| Formula | Space group | System | Functional | Remark | Result | experimental value |
|---|---|---|---|---|---|---|
| Mg4Rh2Pt | I4/mmm | - | r2SCAN | - | formation enthalpy -0.59 eV per atom | - |
| NpOCl | P4/nmm | - | r2SCAN | - | formation enthalpy -3.18 eV per atom | - |
| Mg5Pd4Pt2Hg | P4mm | - | r2SCAN | - | calculated bandgap 0.00 eV | - |
| M'-type yttrium orthotantalate | - | - | r2SCAN | - | electron self-trapping energy 0.49 eV; electron polaron level below the CBM 1.39 eV; Ta-site electron polaron level below the conduction band edge 1.39 eV | - |
| ThCoGe | Pnma | - | r2SCAN | - | formation enthalpy -0.56 eV per atom | - |
| BaIr2Sn2 | I4/mmm | no spin | PBE | - | average volume per atom 24.0 A^3/atom | - |
| MgNiAs (210) surface | Pnma | - | PET-MAD, on a structure that it relaxed and DFT didn't | - | MLIP adsorption energy E_ads of Cl at the MLIP-relaxed geometry -1.46 eV | - |
| NaInTe2O8 | C2/m | - | r2SCAN | - | calculated bandgap 1.96 eV | - |
| Be2Al3As3I4 | C2221 | - | HSE06+D3 | - | calculated bandgap 2.55 eV | - |
| GaN: GaN with 1 O added, and 1 Ga and 1 N removed, in charge state −1, structure 303b6c | - | - | r2SCAN | - | energy relative to the starting structure -1.21 eV | - |
| Ca2CdAs2 | Cmc21 | - | r2SCAN | - | net magnetic moment μ 0.00 μB/atom | - |
| Nb3Ru2CuSn3 (010) surface | Cc | - | r2SCAN | - | work function φ 4.40 eV | - |
| CrB-type LaGa | - | - | PBE | - | net magnetic moment μ 0.00 μB/atom | - |
| NaYTe2 | R-3m | - | r²SCAN+rVV10 | - | crystallographic density D_x 4.89 g/cc; energy above the convex hull of competing phases -110 meV/atom; cohesion energy 4.20 eV per atom | - |
| CaBe2Sb2 | P-3m1 | - | HSE06 | - | calculated bandgap 0.75 eV | - |
| CaSiF6 | R-3 | - | HSE06+D3 | - | average volume per atom 13.2 A^3/atom | - |
| Rb3TlNb4N8 | P212121 | - | r2SCAN | - | average volume per atom 19.1 A^3/atom | - |
| ThAu3 | Pmmn | - | r2SCAN | - | crystallographic density D_x 15.73 g/cc; cohesion energy 4.75 eV per atom; DOS at the Fermi level 0.51 per eV per atom | - |
| LuIrBi (100) surface | F-43m | - | r²SCAN+rVV10 | - | surface energy per unit area 1.51 J m-2 | - |
| calcite-type gallium orthoborate | - | - | HSE06 | - | calculated minimum direct band gap 6.26 eV | - |
| MgIn2Se4 | I-4 | - | DD-RSH-CAM with spin-orbit coupling | - | calculated bandgap 2.66 eV | - |
| Na2Zr6N7 | P-3m1 | - | r²SCAN+rVV10 | - | crystallographic density D_x 5.65 g/cc; energy above the convex hull of competing phases 30 meV/atom; cohesion energy 6.50 eV per atom; DOS at the Fermi level 0.27 per eV per atom | - |
| half-Heusler LuPdBi (111) surface | F-43m | - | r²SCAN+rVV10 | - | surface energy per unit area 1.61 J m-2 | - |
| surface of H3CO–Si(O)–NH–Si–NH2 dimers strained by +1% | - | - | PBE | - | strain and crowding energy E_strain+crowding 0.45 eV per dimer; ionization potential 3.53 eV | - |
| sulfur in Al48N48 | - | - | r²SCAN (Freysoldt) | - | energy depth of the (+/−) defect level 0.0305 eV; optical ionization energy 0.645 eV | - |
| yttrium oxide chloride | P4/nmm | - | HSE06+D3 | - | formation enthalpy -3.41 eV per atom | formation enthalpy = -1005 kJ/mol (powder, 298 K, solution calorimetry in 4 N HCl) |
| PuNi2Al | R-3m | - | r2SCAN | - | net magnetic moment μ 0.00 μB/atom | - |
| Ca3Cu2Si2 | Immm | - | r2SCAN | - | formation enthalpy -0.34 eV per atom | - |
| BaCa4Sb3 (11-21) surface | P-31m | - | PBE | - | surface energy per unit area 0.54 J m-2 | - |
| BaY3Pb2 | P4/nmm | - | PBE | - | crystallographic density D_x 6.63 g/cc; energy above the convex hull of competing phases 75 meV/atom; cohesion energy 3.85 eV per atom; DOS at the Fermi level 1.01 per eV per atom | - |
| Zn2Al2S5 | C2 | - | r²SCAN+rVV10 | - | net magnetic moment μ 0.00 μB/atom | - |
| Nd2Te5 | Cmcm | - | r²SCAN+rVV10 | 4f levels left out | calculated bandgap 0.00 eV | - |